First-principles data

When Hg3Zn3Se4S2 [C2] is calculated with r2SCAN+rVV10, the volume is 23.8 A^3/atom. When La8GaAl7O24 [Pm-3m] is calculated with r2SCANh, the volume is 10.9 A^3/atom. When In3AlAs4 [Amm2] is calculated with DFT-HSE06, the volume is 27.0 A^3/atom. We ran r2SCAN+D4 on NbOCl2 [C2] and found that its volume is 20.6 A^3/atom. We ran DFT (LDA) on Ti4CuAu3 [Pmm2] and found that its volume is 15.1 A^3/atom. When Ti2ZnAl [P4/mmm] is calculated with DFT-PBEsol, the volume is 15.3 A^3/atom. When cubic antiperovskite Sr3SiO [Pm-3m] is calculated with r2SCAN+rVV10, the volume is 25.2 A^3/atom. As measured, Sr3SiO (Pnma) has a volume of 25.54 Å³/atom (diffraction). When PtTe5 [P2/m] is calculated with r2SCAN+rVV10, the volume is 29.1 A^3/atom. When CsRaBiTeO6 [P42/mmc] is calculated with DFT-r2SCAN, the volume is 16.1 A^3/atom. When Be4WN4 [P3m1] is calculated with DFT-r2SCAN, the volume is 7.7 A^3/atom. We ran vdW-DF3-opt2 on PbFCl-type lead fluoride iodide and found that its volume is 26.4 A^3/atom. When it is measured, the volume is 26.33 Å³/atom (293 K, diffraction). When Hg2Zn2Se3S [C2] is calculated with HSEsol, the volume is 24.3 A^3/atom. When Ga(NH2)F2 [Cc] is calculated with vdW-DF3-opt2, the volume is 9.0 A^3/atom. When TiSbTe4 [Cm] is calculated with r2SCAN+D4, the volume is 29.7 A^3/atom. We ran DFT-r2SCAN on Na2SrGeSb2(PO4)6 [C2/c] and found that its volume is 12.7 A^3/atom. We ran r2SCAN+U+rVV10 on Ni5Mo2TeO14 [R3] and found that its volume is 11.8 A^3/atom. When Tl3Ru4O14 [C2] is calculated with DFT-r2SCAN, the volume is 12.6 A^3/atom. When Mg2RhTiTaO8 [C2] is calculated with DFT-HSE06, the volume is 11.3 A^3/atom. We ran DFT-r2SCAN on FeRuAl2 [Fm-3m] and found that its volume is 12.9 A^3/atom. We ran DFT-r2SCAN on Mg10In2O13 [P-1] (non-spin-polarized) and found that its volume is 10.2 A^3/atom. We ran DFT-r2SCAN on mercury thioindate thiospinel and found that its volume is 23.4 A^3/atom. In the lab, it shows a volume of 22.57 Å³/atom (diffraction). We ran DFT-r2SCAN on MgCd3Te4 [R3m] and found that its volume is 34.9 A^3/atom. We ran DFT-r2SCAN on Sc6HfSe8 [P4332] and found that its volume is 21.2 A^3/atom. We ran DFT-HSE06 on MgZnAl2GeTe3 [P21] and found that its volume is 29.0 A^3/atom. When Sr5Cu12HgSi6Se24 [C2] is calculated with r2SCANh, the volume is 23.7 A^3/atom. When SrMgSn2O6 [R-3] is calculated with DFT-r2SCAN, the volume is 13.0 A^3/atom. When Zr2TeI2 [P-62c] is calculated with rev-vdW-DF2, the volume is 28.7 A^3/atom. We ran DFT-r2SCAN on AgAlO2 [Pna21] and found that its volume is 12.7 A^3/atom. When AgAlO2 (Pna21) is measured, the volume is 12.73 Å³/atom (diffraction). When half-Heusler HfPtSn is calculated with r2SCAN+rVV10, the volume is 21.1 A^3/atom. Experimentally, it has a volume of 20.94 Å³/atom (diffraction). When W3TeS5 [P-62m] is calculated with r2SCAN+rVV10, the volume is 19.6 A^3/atom. When Sc2Ti12W4B4C17 [R-3m] is calculated with DFT-r2SCAN, the volume is 10.1 A^3/atom. When In15GaO24 [R-3] is calculated with DFT-r2SCAN, the volume is 12.9 A^3/atom.